Compound  Symmetry  Case  Theory  Remark  Result  measured
ordered Cd₀.₂Hg₀.₄Zn₀.₄Se  R3m  -  r2SCAN+D3(BJ)  -  reciprocal of the direction-averaged inverse hole effective mass 0.118 m0  -
GeIrPtSi  Pmc2₁  -  TPSS  -  electronic DOS in a window of about ±0.2 eV centered on the Fermi energy 0.142 states/eV per atom  -
Li3Tl2Br5  C2/m  +1% biaxial strain in the (001) plane, other dimensions held  HSE06  -  calculated Eg (direct) 4.300 eV  -
Sc4SnSiO4  Cmmm  -  PBEsol  doubtful: the cell and its end members may not have kept one structure  energy of mixing ΔE_mix (reference states: Sc₂SnO₂ and Sc₂SiO₂, both in space group I4/mmm) 3.778 meV/atom  -
CdS₂Sn  P4/mmm  on the lattice of CdPbS2  LDA  -  calculated electronic band gap 0.00 eV  -
IrMo₃Zr₂  R3̄m  +4.5% shear strain between [11-20] and [1-100]  AM05  -  calculated electronic band gap 0.00 eV  -
KIn2TaSe4  I-42m  -  r2SCAN+D3(BJ)  -  reciprocal of the direction-averaged inverse hole effective mass 0.495 m0; ω_max(Γ) of the simulation cell 277.6 cm^-1  -
Ta2Cu  P21/m  -  PBEsol  -  K0 193 GPa  -
InAl2NSb2  Imm2  -  PBEsol  -  electronic DOS in a window of about ±0.2 eV centered on the Fermi energy 0.103 states/eV per atom; shear modulus (VRH average) 31.44 GPa; modulus of elasticity (Hill average) 81.65 GPa; Poisson's ratio νH in the Hill approximation 0.298; aggregate compressional wave velocity VP 4.630 km s⁻¹; transverse acoustic velocity vT in polycrystalline form 2.482 km s⁻¹  -
AsO₆SrV  P312  -  PBEsol+DMFT  -  highest long-lived on-site d-electron moment in the paramagnetic (PM) phase 0.026 μ_B; maximum instantaneous local moment of a d shell 1.429 μ_B  -
ordered W₀.₇₅Mo₀.₂₅S₂  Pmm2  -  HSE06+D3(BJ)  -  heat of formation -1.04 eV/atom  -
GeLi₂Se₃  Imm2  -  r2SCAN  -  heat of formation -0.89 eV/atom  -
ordered Ga₀.₂Al₀.₈As₀.₄Sb₀.₆  I4̄m2  -  PBEsol  -  elastic constant C13 44.54 GPa; elastic constant C33 87.49 GPa; elastic constant C44 40.17 GPa; Poisson's ratio νH in the Hill approximation 0.270; Vickers hardness (empirical model) 4.850 GPa; aggregate compressional wave velocity VP 4.860 km s⁻¹  -
VNb4  R-3m  -  HSE06  doubtful: it includes the strain energy of another functional's geometry  heat of formation 0.06 eV/atom  -
N₄Nb₂TaTi  P4mm  -  OFR2  -  heat of formation -1.38 eV/atom  -
TiRu2Pt2Al3  P4mm  -  PBEsol  -  electronic DOS in a window of about ±0.2 eV centered on the Fermi energy 0.306 states/eV per atom; shear modulus (VRH average) 93.66 GPa; modulus of elasticity (Hill average) 245.3 GPa; elastic constant C11 303.2 GPa; elastic constant C12 198.3 GPa; elastic constant C13 134.9 GPa  -
indium(III) phosphide (InP)  -  -1% biaxial strain in the (110) plane  HSE06  -  calculated Eg (direct) 1.399 eV; strain energy per atom 2.223 meV/atom; average in-plane stress (tensile positive) -1.395 GPa  unstrained InP (F-43m): band gap = 1.42 eV
AuSbSe2  R-3m  -  PBEsol  -  heat of formation -0.08 eV/atom  -
Br₆PdRa  R3̄m  -  PET-MAD-S 1.6 (machine-learned potential)  -  K0 20 GPa  -
CuGdOSe  P4/nmm  +2.25% uniaxial strain along [100]  HLE17  -  net magnetic moment μ 1.75 μ_B/atom  -
gallium orthophosphate (GaPO₄)  C222₁  -  HSE06  -  calculated electronic band gap 6.61 eV  GaPO4 (P3121): band gap = 7.1 eV
C₂SbTeTi₄  P6̄m2  -  PBEsol  -  K0 152 GPa  -
AsIr₄Sb₃Se₄  R3  -  r2SCAN  -  reciprocal of the direction-averaged inverse hole effective mass 0.410 m0; ω_max(Γ) of the simulation cell 249.5 cm^-1; energy of mixing ΔE_mix (reference states: IrSbSe and IrAsSe, both in space group P213) 21.71 meV/atom  -
Hf₂MgNSc  P4/mmm  -  optB88-vdW  -  heat of formation -0.86 eV/atom  -